{"compound": "RbKBrI", "space_group": "P4/mmm", "system": "+3.6% isotropic strain within the (001) plane", "method": "PBE+D3", "harmonic mean of the directional hole effective masses [m_e]": 1.604}
{"compound": "ordered WS₁.₇₅Se₀.₂₅", "space_group": "Pm", "system": "uniaxial [010] strain of +1%", "method": "PBE", "harmonic mean of the directional hole effective masses [m_e]": 0.655}
{"compound": "YbYH2O4", "space_group": "Pm", "method": "PBEsol", "remark": "doubtful", "harmonic mean of the directional hole effective masses [m_e]": 1.388}
{"compound": "vacancy-ordered double perovskite Cs2PdBr6", "space_group": "Fm-3m", "method": "PBEsol", "remark": "doubtful", "harmonic mean of the directional hole effective masses [m_e]": 1.181}
{"compound": "Y₃Sc₂N₅", "space_group": "R3̄m", "method": "r2SCAN+rVV10", "harmonic mean of the directional hole effective masses [m_e]": 0.373}
{"compound": "scandium niobate (ScNbO₄)", "space_group": "P4̄m2", "method": "AM05", "harmonic mean of the directional hole effective masses [m_e]": 1.292}
{"compound": "defect chalcopyrite zinc thiogallate", "system": "biaxially strained by +2% in the (001) plane, cell otherwise fixed", "method": "PBE", "harmonic mean of the directional hole effective masses [m_e]": 0.499, "total energy per atom referenced to zero strain [meV per atom]": 4.827, "average in-plane normal stress (+ tensile, − compressive) [GPa]": 1.697}
{"compound": "Ge₂CO₆", "space_group": "C222", "system": "at 2.5 GPa", "method": "r2SCAN", "remark": "doubtful", "harmonic mean of the directional hole effective masses [m_e]": 3.170}
{"compound": "InGaO₃", "space_group": "R3̄", "system": "+1.2% isotropic strain within the (0001) plane", "method": "PBE", "harmonic mean of the directional hole effective masses [m_e]": 2.392}
{"compound": "Zr3SiO8", "space_group": "Immm", "method": "r2SCAN", "harmonic mean of the directional hole effective masses [m_e]": 1.722}
{"compound": "ordered Hf₀.₅Ti₀.₅O₂", "space_group": "C2/m", "system": "uniaxial [010] strain of -1.5%", "method": "PBE", "remark": "doubtful", "harmonic mean of the directional hole effective masses [m_e]": 2.931}
{"compound": "Cu₂ScAlO₄", "space_group": "C2/m", "system": "in the Cu₂InAlO₄ lattice", "method": "PBE", "remark": "doubtful", "harmonic mean of the directional hole effective masses [m_e]": 6.204}
{"compound": "YSc2InN4", "space_group": "P2/m", "method": "r2SCAN", "harmonic mean of the directional hole effective masses [m_e]": 0.446}
{"compound": "ZnCdGeSiO₆", "space_group": "R3", "method": "r2SCAN", "remark": "doubtful", "harmonic mean of the directional hole effective masses [m_e]": 2.325}
{"compound": "Sn₂Pt₂S₇Se", "space_group": "Cm", "system": "uniaxial [010] strain of -2%", "method": "PBE", "harmonic mean of the directional hole effective masses [m_e]": 0.677, "total energy per atom referenced to zero strain [meV per atom]": 2.414, "axial stress under uniaxial loading (tensile positive) [GPa]": -1.631}
{"compound": "Ca₂TiPbO₆", "space_group": "P4/mmm", "method": "PBEsol", "remark": "doubtful", "harmonic mean of the directional hole effective masses [m_e]": 0.519}
{"compound": "Mg₂CdHgTe₄", "space_group": "Cm", "system": "-0.75% isotropic strain within the (001) plane", "method": "mBJ", "harmonic mean of the directional hole effective masses [m_e]": 0.375}
{"compound": "sodium metasilicate (Na₂SiO₃)", "space_group": "Cmc2₁", "method": "PBEsol", "remark": "doubtful", "harmonic mean of the directional hole effective masses [m_e]": 3.188}
{"compound": "Pb₄MgS₄Se", "space_group": "Cm", "method": "PBE", "harmonic mean of the directional hole effective masses [m_e]": 0.228}
{"compound": "aluminum orthophosphate (AlPO₄)", "space_group": "I4̄", "system": "-2.25% isotropic strain within the (001) plane", "method": "GLLB-SC", "remark": "doubtful", "harmonic mean of the directional hole effective masses [m_e]": 5.072}
{"compound": "Ba₂TiSnO₆", "space_group": "Amm2", "system": "uniaxial [001] strain of -1%", "method": "r2SCAN", "remark": "doubtful", "harmonic mean of the directional hole effective masses [m_e]": 1.237}
{"compound": "beta-indium monoselenide", "method": "r2SCAN+D3(BJ)-ATM", "harmonic mean of the directional hole effective masses [m_e]": 0.236, "observed": "InSe (gamma-rhombohedral, R3m): hole mass = 0.17 m_e (along c, quoted measured value from earlier work)"}
{"compound": "Li₈HfO₆", "space_group": "R3̄", "method": "PBE", "harmonic mean of the directional hole effective masses [m_e]": 1.250}
{"compound": "Ge₂SbSe₂I₃", "space_group": "Cmcm", "method": "r2SCAN+rVV10", "harmonic mean of the directional hole effective masses [m_e]": 1.362}
{"compound": "FePI", "space_group": "Pmn2₁", "method": "PBEsol", "harmonic mean of the directional hole effective masses [m_e]": 0.545, "GH [GPa]": 71.21, "Hill-averaged Young's modulus [GPa]": 174.1, "ν (Hill average)": 0.222, "polycrystalline longitudinal elastic wave velocity vl [km/s]": 5.409}
{"compound": "Hf₂ZrGeO₈", "space_group": "R3m", "method": "r2SCAN", "harmonic mean of the directional hole effective masses [m_e]": 1.097}
{"compound": "Pb2HfTiO6", "space_group": "P4/mmm", "method": "SCAN", "harmonic mean of the directional hole effective masses [m_e]": 0.454}
{"compound": "Cs₄SnTeS₃", "space_group": "Imm2", "system": "Cm ordering, 33% unlike pairs", "method": "LDA", "remark": "doubtful", "harmonic mean of the directional hole effective masses [m_e]": 2.078}
{"compound": "Sc₂InAl₂N₅", "space_group": "R3̄m", "method": "PBEsol", "harmonic mean of the directional hole effective masses [m_e]": 0.642}
{"compound": "LiAlTi2O6", "space_group": "Pmm2", "system": "at 6 GPa", "method": "PBE", "remark": "doubtful", "harmonic mean of the directional hole effective masses [m_e]": 1.531}
{"compound": "Y₂ScAlN₄", "space_group": "R3̄m", "method": "PBE", "remark": "doubtful: the gap is so narrow that the bands may be inverted", "harmonic mean of the directional hole effective masses [m_e]": 0.418}
{"compound": "Pb₂YInSe₅", "space_group": "Cmc2₁", "method": "LDA", "harmonic mean of the directional hole effective masses [m_e]": 0.386}